- HfTiS4 (C2/m): rVV10 (remark: doubtful: the gap is so narrow that the bands may be inverted) reciprocal of the direction-averaged inverse hole effective mass 0.594 m0
- MgCd5S2Te4 (P1), neutral Te vacancy (site 2 of 4), 24-atom cell, from the pure elements: PET-MAD-S 1.6 (machine-learned potential) energy of formation 2.31 eV
- HfAsP (P4/nmm), Zr_Hf center, substituted fraction x = 1/8: r2SCAN+SOC electronic density of states near the Fermi level (within about 0.4 eV) 0.299 states/eV per atom
- Ba5Sb4 (Cmce), (0 0 1) slab, 18.0 Å thin film: DFT-HSE06 IP 2.71 eV
- Pt9Zn2Sn (P4/mmm), Au substituting for Pt (site 1 of 4), 1 in 18: DFT-r2SCAN substitutional energy 0.54 eV
- Rb4Cl3Br (I4/mmm), K substituting for Rb (next to 2 Br and 4 Cl), 1 in 16: MACE-MPA-0 (machine-learned potential) substitutional energy 0.00 eV
- Ba3In2AsP3 (Cm): DFT-r2SCAN reciprocal of the direction-averaged inverse hole effective mass 0.419 m0, mixing energy relative to Ba3In2As4 and Ba3In2P4 in the C2/m structure 12.05 meV atom⁻¹
- NaIBr2 (P6_3/mmc): r2SCAN+D3(BJ) conduction-band effective mass 0.41 m0
- MnS2O6F2 (P-3): r2SCAN+D3(BJ) largest on-site spin moment 4.444 μ_B
- ScNiSn (F-43m), (1 1 0) slab, 6.5 Å thin film: vdW-DF-cx (remark: doubtful: it includes the strain energy of another functional's geometry) surface energy 1.59 J/m^2
- VCo5 (C2/m): DFT-PBEsol (remark: doubtful) cell volume per atom 10.5 Å³/atom
- TaRu5Si4, (101) thin film, thickness ≈ 9 Å, indices referred to the ordered cell, Mo substituted for the outermost Ru: DFT-PBEsol average nearest-neighbor distance 2.455 angstrom, separation of the outermost nuclei along the surface normal 7.915 angstrom, distance from a substituent to the closest unsubstituted atom of the slab 2.581 angstrom
- LaPd2Hg2 (Fmmm): DFT-PBEsol cell volume per atom 21.7 Å³/atom
- La3NOS2 (C2/m), (1 0 0) slab, 7.8 Å thin film: N12 IP 3.64 eV
- Sn6CGe5 (P1), In_Sn center (site 6 of 6), substituted fraction x = 1/12: DFT-PBEsol electronic density of states near the Fermi level (within about 0.4 eV) 0.187 states/eV per atom
- wurtzite MnTe, (11-20) slab, 8.9 Å thin film: DFT-r2SCAN (remark: not the ground state) IP 4.94 eV; vs measured: MnTe (P63mc): ionisation energy = 5 eV (film, UPS work function plus XPS valence-band maximum)
- ZnSb2 (P2_1/c): DFT-HSE06 cell length a 10.18 angstrom, b 8.532 angstrom, unit-cell parameter c 8.881 angstrom, crystal density 5.451 g/cm^3, average nearest-neighbor distance 2.659 angstrom, conventional unit cell angle β 102.6 deg
- Ti2NbGe6 (C222), (0 0 1) slab, 13.5 Å thin film: DFT-PBEsol electronic density of states near the Fermi level (within about 0.2 eV) 0.705 states/eV per atom
- Sc5Pd4Si6 (C2/m), neutral O interstitial, 30-atom cell: HISS electronic density of states near the Fermi level (within about 0.4 eV) 0.211 states/eV per atom
- SnTaVS6 (Cm), 2D sheet, 1L: r2SCAN+D3(BJ) (remark: doubtful) vacuum work function 6.03 eV
- Ca3Cu8Ga3 (P-1), neutral Ca vacancy (4-fold site), 28-atom cell: DFT-PBEsol (remark: doubtful: the result may have an error that comes from the set-up or the analysis) mean radial displacement of the defect's first coordination shell (positive outward) -0.204 angstrom
- HfWSi (Pnma), Au substituting for Hf, 1 in 8: DFT-PBEsol electronic density of states near the Fermi level (within about 0.4 eV) 0.366 states/eV per atom
- Al2SiSe (I-42d), (110) surface, 10.1 Å film: DFT (LDA) calculated min. direct gap 0.669 eV
- Rb2NiBr5 (I4mm), Ba_Rb center, substituted fraction x = 1/8: r2SCAN+rVV10 total spin magnetic moment of the cell 5 μ_B, largest on-site spin moment 1.281 μ_B